DFT results

Crystal; Space group; System; Functional; Result; measured
PtAsCu6; Fm-3m; -; PBE; E_form -0.04 eV atom⁻¹; -
Fe-Ni compound FeNi2; I4/mmm; -; r²SCAN; net magnetic moment μ 1.41 μ_B/atom; FeNi2 (alloy, Fm-3m): saturation moment per atom = 1.444 μB (2 K, SQUID)
LiSbO2; P4mm; +1.6% uniaxial strain along [110], other dimensions held; rev-vdW-DF2; calculated band-gap energy 1.37 eV; -
HPbOCl; Pnma; +6.75% shear strain between [001] and [010]; rev-vdW-DF2; calculated band-gap energy 3.28 eV; -